First-principles data

1. CB4Cl6O [R3m], +1.5% shear strain between [11-20] and [0001]: HSE06+D3 theoretical band gap Eg 5.40 eV
2. Cu4Ge2Se3S3 [Pmm2], Pmm2-ordered, unlike-pair fraction 50%: r²SCAN enthalpy of formation -0.28 eV atom⁻¹
3. HfWTi2Si4 [Pmm2], at 12 GPa: r²SCAN largest Ti–ligand distance in the first coordination shell 2.982 angstrom, (V − V0)/V0 -6.685 %
4. wurtzite InP [P63mc], +0.75% [0001]/[1-100] shear strain: GGA-PBEsol harmonic average of the effective mass of holes over crystal directions 0.148 m0, strain energy 0.112 meV/atom, shearing stress (τ) 0.200 GPa [measured: InP (P63mc): hole mass 0.81 m_e (nanostructure, along c, magneto-photoluminescence up to 29 T)]
5. AlGeTaO6 [P42nm], +1% uniaxial strain along [001]: r²SCAN CBM effective mass 0.75 m0
6. KNaPuCl6 [Cm]: HSE maximum spin magnetic moment on a single atom 4.248 μ_B
7. Ga3NAs2 [I-4m2], (001) in-plane biaxial strain of -0.8%: r²SCAN theoretical band gap Eg 0.00 eV
8. In3AlP2As2 [Cm]: GGA-PBEsol average distance from the As site to its 4 nearest neighbors 2.578 angstrom
9. ScMn2Al5 [I4/mmm], (001) in-plane biaxial strain of -0.8%: r²SCAN net magnetic moment μ 0.00 Bohr magnetons per atom
10. Cu9In2Ge [P4/mmm], (110) in-plane biaxial strain of +2%: HSE density of states within about 0.4 eV of the Fermi energy 0.262 states/eV per atom, strain energy 6.688 meV/atom, mean in-plane normal stress in the tension-positive convention 3.679 GPa
11. C5Cl2BrI2N [P21/c]: rVV10 calculated density 3.342 g/cm3, mean nearest-neighbor separation 1.621 angstrom, a 7.807 angstrom, unit-cell parameter b 13.43 angstrom, lattice constant c 9.629 angstrom, cell angle beta (conventional cell) 109.6 deg
12. BaPb3 [R-3m], ε = +2.25% along [0001], all other strain components zero: GGA-PBEsol density of states within about 0.4 eV of the Fermi energy 0.509 states/eV per atom, uniaxial tensile stress (negative in compression) 1.492 GPa
13. Y3GeC [Pm-3m]: r²SCAN calculated density 5.245 g/cm3, mean nearest-neighbor separation 2.604 angstrom, a 4.809 angstrom, average distance from the Ge site to its 12 nearest neighbors 3.401 angstrom
14. BaSrSc4O8 [P1]: HSE theoretical band gap Eg 5.20 eV
15. BaCo3Ni2 [P6/mmm]: r²SCAN lowest zone-center optical phonon frequency (negative if imaginary) -91.19 1/cm
16. Y4SnWS2 [P2/m]: r²SCAN θD^el 270.9 K
17. CaRuN3 [Cmcm]: r²SCAN (remark: doubtful) enthalpy of formation -0.28 eV atom⁻¹
18. Ge7Si4C3 [R3m], (0001) in-plane biaxial strain of +1.6%: GGA-PBEsol theoretical band gap Eg 0.00 eV
19. V6Zn2N [P4/mmm]: SevenNet-0 (machine-learned potential) cell volume per atom 12.6 Å³ per atom
20. KGaS2 [C2]: PET-MAD-S 1.6 (machine-learned potential) cell volume per atom 30.7 Å³ per atom
21. K4Cd4As2BiSb [I4mm], -1.2% biaxial strain in the (110) plane: r²SCAN strain energy 1.663 meV/atom, mean in-plane normal stress in the tension-positive convention -0.754 GPa
22. Ta2Co2GeSi [Pmc21]: GGA-PBEsol enthalpy of formation -0.65 eV atom⁻¹
23. Ba3IrO6 [C2/m], +1.2% biaxial strain in the (010) plane: GGA-PBEsol cell volume per atom 16.6 Å³ per atom
24. Ti4CrCN4 [I4mm]: r²SCAN density of states within about 0.2 eV of the Fermi energy 0.311 states/eV per atom, spin polarization near the Fermi level -13.84 %, maximum spin magnetic moment on a single atom 2.615 μ_B